Calculated properties

rMS-RPBEl run on ThIr2Ge2 (#67) finished: density of electronic states g(E) within roughly 0.4 eV on either side of the Fermi level = 0.494 states/eV per atom
DFT (PBEsol) run on RuCo2Ni3Al6(100) slab (#10), 18.1-Å-thick slab finished: mean nearest-neighbour distance = 2.452 Å, slab thickness d between the centres of the outermost atoms = 16.36 Å, separation of the closest pair of atoms = 2.396 Å
DFT (LDA) run on AgSn5 (#69) finished: density of electronic states g(E) within roughly 0.4 eV on either side of the Fermi level = 0.451 states/eV per atom
DFT (r2SCAN) run on Zr2PdGa(110) slab (#123), 4.3-Å-thick slab finished: electron work function = 3.7 eV
rigid-ion Morse (force field) run on BaMgO2(100) slab (#129), 9.8-Å-thick slab finished: surface energy γ = 1.1 J m⁻²
HSEsol run on In2GaAs2Sb (I-4m2), (100) surface, 10.7 Å film finished: CBM depth below vacuum = 4.0 eV
v2-sregTM run on Y2O3 (yttria), (001) thin film, thickness ≈ 13 Å, Lu substituted for the outermost Y finished: theoretical minimum vertical band gap = 3.138 eV
hybrid DFT (HSE06) run on La2Pd3AlSi4 (#115), neutral point defect Si_Pd (5-fold site), 30-atom supercell finished: density of electronic states g(E) within roughly 0.4 eV on either side of the Fermi level = 0.250 states/eV per atom
r2SCAN+rVV10 run on H6CdI2C2N2O2 (#2), neutral point defect Ar_i, supercell size: 30 atoms, reference: pure elements (remark: doubtful: it includes the strain energy of another functional's geometry) finished: defect formation enthalpy ΔHf = 0.8 eV
DFT (PBEsol) run on Ti2Ni2Al (#127), point defect Ag_Ni, 1 of 12 replaced finished: density of electronic states g(E) within roughly 0.4 eV on either side of the Fermi level = 0.712 states/eV per atom
MS-PBEl run on RuPt2Al4(11-20) slab (#166), 10.5-Å-thick slab finished: electron work function = 4.8 eV
DFT (r2SCAN) run on SnSi2Ge3(100) slab (#12), hydrogen-terminated film, 17.2 Å thick finished: valence band maximum below the vacuum level = 4.6 eV
DFT (PBEsol) run on CsNa2Bi(10-11) slab (#164), 8.9-Å-thick slab finished: surface energy γ = 0.3 J m⁻²
PBE0 run on Ba2SrSnO (#123) finished: mean atomic volume = 31 Å³ per atom
rVV10 run on 1T-hafnium ditelluride, point defect Cd_Hf, 1 of 9 replaced finished: density of electronic states g(E) within roughly 0.4 eV on either side of the Fermi level = 0.322 states/eV per atom
DFT (PBEsol) run on VRu3Ge2(101) slab (#123), 11.3-Å-thick slab finished: net magnetic moment μ = 0.0 μ_B/atom
HLE16 run on Ba2H2O2ClI (P3m1), S substituting for Cl, 1 in 4 finished: total spin moment per cell = 0.945 μB, max. atomic spin moment ms = 0.528 μB
SevenNet-l3i5 (machine-learned potential) run on Sr4Ag3AuBi4 (#215) finished: transverse wave speed cT in a polycrystalline solid = 1.034 km/s, θD^el = 110.9 K
r2SCAN+rVV10 run on SrTaNO2 (#99), point defect P_N, 1 of 6 replaced finished: substitutional energy = 2.4 eV
DFT (r2SCAN) run on ferberite (iron(II) tungstate) finished: lattice parameter a = 4.705 Å, b lattice parameter = 5.655 Å, lattice constant c = 4.973 Å, D_calc = 7.622 g/cm³, mean nearest-neighbour distance = 1.879 Å, β (conventional cell) = 90.03 degrees [experiment: a = 4.725, b = 5.696, c = 4.95 Å (neutron powder diffraction, on the paper's own axes), density 7.51 g/cm³ (ferberite)]
DFT (r2SCAN) run on Th3Pt4 (#148) finished: formation enthalpy = -1.3 eV atom⁻¹
DFT (r2SCAN) run on Sc2As (P-62m), neutral As vacancy (site 1 of 2), 27-atom cell finished: density of electronic states g(E) within roughly 0.4 eV on either side of the Fermi level = 1.051 states/eV per atom
r2SCAN+D3(BJ) run on 6H-lead(II) iodide (#156), two-dimensional structure, 2 layers thick finished: CBM depth below vacuum = 3.7 eV
OFR2 run on ScCuZrSe4 (#74) finished: theoretical electronic gap between occupied and empty levels = 0.000 eV